Simulation summary

Task: estimate the PBEsol result for CoPSiO (Pmc21).
Answer: cell volume per atom 14.3 Å^3/atom

Task: estimate the BLYP result for HfFeCd4 (F-43m) (remark: not the ground state).
Answer: total magnetic moment per atom 0.24 μ_B/atom

Task: estimate the PBEsol result for Os4FeGa5 (P4/mmm) (biaxially strained by +0.8% in the (110) plane).
Answer: N(E) within ~0.2 eV of EF 0.858 states/eV per atom, degree of spin polarisation around EF -16.62 %, largest on-site spin moment 1.129 Bohr magnetons, strain energy per atom 2.158 meV/atom and average in-plane stress (tensile positive) 3.293 GPa

Q: What does rev-vdW-DF2 give for Hf3PtS6Se2 (C2/m)?
A: The cell volume per atom is 21.7 Å^3/atom.

Task: estimate the HSE06 result for Rh3ReAs4 (Pm) (-1% biaxial strain in the (001) plane).
Answer: calculated band-gap energy 0.00 eV

Q: What does PBEsol give for Ba2GaSe4 (P21/c)?
A: The lattice parameter a is 13.12 Å, the unit-cell parameter b is 6.394 Å, the lattice constant c is 20.43 Å, the calculated density is 5.280 g/cc, the average nearest-neighbor distance ⟨dNN⟩ is 2.629 Å and the ∠(a, c) of the conventional cell is 104.3 degrees.
In the lab, Ba2GaSe4 (P21/c) shows a = 13.239, b = 6.431, c = 20.643 Å (single crystal, single-crystal X-ray diffraction, on the paper's own axes).

Task: estimate the PET-MAD-S 1.6 (machine-learned potential) result for Nb3Zr2W3 (Immm).
Answer: shear modulus (VRH average) 43.11 GPa, E_Hill 117.7 GPa, ν_VRH 0.364, vL (polycrystal) 4.190 km/s, shear sound speed (polycrystalline) 1.935 km/s and θD from elastic constants 246.5 K

Q: What does r2SCAN give for Ba2MnZnO2SeS (P3m1) (spins alternating (0001) planes)?
A: The cell volume per atom is 22.7 Å^3/atom.

Q: What does PBEsol give for RbCrS2O8 (P-3) (keeping the KCrS2O8 lattice)?
A: The largest on-site spin moment is 2.764 Bohr magnetons, the magnetocrystalline anisotropy energy (positive for an easy axis) is 0.002 meV/atom, the magnetocrystalline anisotropy energy density (positive for an easy axis) is 0.022 MJ/m³ and the orbital moment of the most magnetic element is -0.038 Bohr magnetons.

Task: estimate the PBEsol result for SrLa2Cu3Ag3 (P-62m).
Answer: cell volume per atom 22.3 Å^3/atom

Task: estimate the r2SCAN result for CoNiAgCu (Pmm2) (remark: without LO-TO splitting).
Answer: ω_max(Γ) 263 cm-1

Task: estimate the HSE06 result for zinc sulfide (ZnS) (P63mc) (external pressure of 2.5 GPa).
Answer: calculated lowest direct band-gap energy E_dir 3.470 eV
Experimentally, ZnS (zincblende, F-43m) at ambient pressure has a band gap of 3.8 eV (direct).

Q: What does LDA give for ordered Nb0.75Ta0.25Mo (P4/mmm)?
A: The N(E) within ~0.2 eV of EF is 0.644 states/eV per atom.

Task: estimate the optPBE-vdW result for Rh5Mn (P-3m1) (remark: doubtful).
Answer: ΔEf -0.01 eV atom⁻¹

Task: estimate the MS0 result for AgC5N6H3 (P21/c) (+2.4% strain along the [001] axis, no transverse cell relaxation).
Answer: calculated lowest direct band-gap energy E_dir 2.071 eV

Q: What does r2SCAN give for Cu3AgIn5 (I-4m2)?
A: The cell volume per atom is 20.2 Å^3/atom.